Calculated properties

formula & space group & case & experimental value & functional & remark & result \\
\hline
monoclinic CuCrO2 & C2/m, #12 & Pb at the Cr position (Pb_Cr), substituted fraction x = 1/8 & - & DFT (r2SCAN) & - & net spin magnetic moment per cell 2 μB; maximum atom-resolved spin moment 2.828 μB \\
4Ha-NbSe2 & - & freestanding sheet, 1 monolayer & NbSe2 (P63/mmc): work function 5.9 eV & rev-vdW-DF2 & - & work function 5.74 eV \\
TiSi2 & C2/c & Al substituting for Si (12-fold site), 1 in 20 & - & DFT-PBEsol & - & substitutional energy 0.25 eV \\
trigonal CaCd2P2 (11-20) surface & P-3m1, #164 & t_film = 6.4 Å & - & PBE+D3 & doubtful: it includes the strain energy of another functional's geometry & surface energy γ 1.07 J/m^2 \\